Calculated properties

At the PET-MAD-S 1.6 (machine-learned potential) level, GaAlSeO$_{6}$ in P-42$_{1}$m, tetragonal shows a lowest Γ-point phonon frequency excluding acoustic modes (imaginary reported as negative) of 151.8 cm-1.
According to BLYP, NbFeSb half-Heusler has a Voigt-Reuss-Hill Poisson ratio ν$_{VRH}$ of 0.299, a polycrystalline longitudinal sound velocity of 5.395 km/s, a polycrystalline shear wave velocity of 2.889 km/s and a Debye temperature Θ$_{D}$ from the average sound velocity of 363.6 K. In experiments on it, the Debye temperature is 375 K (polycrystal, calorimetric, C/T vs T² fit below 11 K).